LDA gives a (0001)-oriented surface of hexagonal sodium bismuthide in P6$_{3}$/mmc, #194 (film 4.8 angstroms in thickness) a VBM depth below vacuum of 2.47 eV.
LDA predicts that a cadmium dopant on a gallium site in Sc$_{2}$GaN$_{3}$ in P-3m1, #164 (1/4 substitution) (remark: doubtful) has a cell spin magnetic moment of 0.181 μ_B and a maximum atom-resolved spin moment of 0.025 μ_B.
MACE-MPA-0 (machine-learned potential) gives MgZnAl4O8 in F-43m a bulk modulus of 192 GPa.
PBE predicts that the (001) surface of MoCr2Ge6 in C222 (20.0 Å film) (remark: doubtful) has an E$_{vac}$ − E$_{F}$ of 4.41 eV.
PBE predicts that Sn substituting for Ta in Ta2O5 in C2/m (12.5% Sn) has a cell spin magnetic moment of 1 μ_B and a maximum atom-resolved spin moment of 0.430 μ_B.
PBEsol gives a germanium dopant on a phosphorus site in Li$_{2}$GaPTe in P4/mmm, #123 (1/5 substitution) (remark: doubtful) a substitution energy E$_{sub}$ of 1.05 eV.
LDA gives a (110)-oriented surface of GeSiO$_{4}$ in C222$_{1}$, #20 (film 5.1 angstroms in thickness) (remark: doubtful: it includes the strain energy of another functional's geometry) a specific surface energy of 0.65 J m⁻².
PET-OMat-S (machine-learned potential) predicts that VSiC2 in R3m has a C$_{44}$ of 51.86 GPa.
PBE0+D3(BJ) predicts that a vanadium dopant on a titanium site in titania in Imma, #74 (+3% biaxial strain in the (100) plane, 1/10 doping) has a calculated HOMO-LUMO energy gap ΔE$_{HL}$ of 3.366 eV, a cell spin magnetic moment of 1 μ_B and a maximum atom-resolved spin moment of 0.780 μ_B.
PET-OMat-S (machine-learned potential) gives a (11-20)-oriented surface of CuPt-type InAlP$_{2}$ (film 4.0 angstroms in thickness) a specific surface energy of 0.56 J m⁻².
r2SCAN gives Zr2Nb3Si2N3 in Cm (remark: doubtful: it includes the strain energy of another functional's geometry) an enthalpy of formation of -0.97 eV per atom.
LDA predicts that an indium dopant on a silicon site in TiVSiGe in Pmm2, #25 (with 25% indium) has a density of states within about 0.4 eV of the Fermi energy of 0.751 states/eV per atom.
PBEsol gives Fe$_{2}$Pt$_{3}$Ni$_{3}$ in P4mm, #99 an a of 3.745 Å and a unit cell dimension c of 7.169 Å.
PET-MAD-S 1.6 (machine-learned potential) gives a (010)-oriented surface of InGaPAs in Cm, #8 (film 6.1 angstroms in thickness) a specific surface energy of 0.72 J m⁻².
As measured, Al0.2Ga0.8As (alloy, F-43m) has a band gap of 1.76 eV (film, low temperature, -400 mV bias, photocurrent onset). r2SCAN predicts that a (100)-oriented surface of Ga$_{4}$AlAs$_{5}$ in Imm2, #44 (film 6.0 angstroms in thickness) has a calculated minimum direct band gap of 0.812 eV.
PBEsol predicts that HfNbO4 in P-4m2, no. 115 has an a of 3.543 Å, a unit cell dimension c of 5.037 Å, a volumetric mass density of 8.810 g/cm^3, an average nearest-neighbor distance ⟨d$_{NN}$⟩ of 2.048 Å and a mean nearest-neighbour (NN) distance of hafnium for a coordination number of 4 of 2.058 Å.
PBE predicts that the (11-20) surface of TiTaCN in R3m (4.6 Å film) has an E$_{vac}$ − E$_{F}$ of 3.88 eV.
MACE-MPA-0 (machine-learned potential) gives the (110) surface of NiAl4 in I4/m (4.3 Å film) a specific surface energy of 0.98 J m⁻².
MACE-MPA-0 (machine-learned potential) predicts that ThAl2Pt in Cmcm has a bulk modulus of 110 GPa.
LDA gives a film with its surfaces parallel to the (110) planes of PtGa (thickness ≈ 10 Å, Ge substituted for the outermost Ga) a density of states within about 0.2 eV of the Fermi energy of 0.392 states/eV per atom.
PBE gives a (0001)-oriented surface of beta-germanium(IV) nitride in P6$_{3}$/m, #176 (film 7.7 angstroms in thickness) an E$_{vac}$ − E$_{CBM}$ of 5.04 eV.
r2SCAN gives a (010)-oriented surface of HfPtSi in Pnma, #62 (film 3.9 angstroms in thickness) an E$_{vac}$ − E$_{F}$ of 4.43 eV.
In experiments on GaAs (F-43m), the volume is 22.59 Å³/atom (diffraction). revPBE predicts that zinc-blende GaAs in F-43m has a V/N of 24.5 Å3/atom.
optB88-vdW gives the (100) surface of InAl2P3 in I-4m2 (7.9 Å film) an E$_{vac}$ − E$_{CBM}$ of 4.45 eV.
PBEsol predicts that the (100) surface of PdNiSi2 in Pmn21 (5.1 Å film) has a specific surface energy of 1.72 J m⁻².
rev-vdW-DF2 gives NiClI in R3m, #160 a total magnetic moment per atom of 0.66 μ_B/atom.
r2SCAN gives a (001)-oriented surface of TiNbN$_{2}$ in I4$_{1}$/amd, #141 (film 10.7 angstroms in thickness) a specific surface energy of 1.35 J m⁻².
Experiment gives Sc2Pt3Si2 (Pbam) a volume of 15.87 Å³/atom (298 K, diffraction). PBE gives Sc$_{2}$Pt$_{3}$Si$_{2}$ in Pbam, #55 a V/N of 16.3 Å3/atom.
GFN1-xTB (tight binding) gives SnSi$_{4}$C$_{5}$ in Imm2, #44 (remark: doubtful) a hole conductivity effective mass (directional harmonic mean) of 0.832 m₀.
Experiment gives Ga0.5In0.5P (alloy, F-43m) a band gap of 1.9 eV (298 K, direct, disordered, lattice-matched to GaAs, spectroscopic ellipsometry). HSE06@PBE gives chalcopyrite InGaP$_{2}$ a calculated minimum direct band gap of 1.976 eV.
r2SCAN gives HfZrTi$_{2}$N$_{2}$ in Cmmm, #65 an a of 7.009 Å, a b-axis length of 7.588 Å and a unit cell dimension c of 6.317 Å.
LDA predicts that a neutral C vacancy (site 6 of 6) in TaSiC2 in P3m1 (36-atom cell) has a density of states within about 0.4 eV of the Fermi energy of 0.347 states/eV per atom.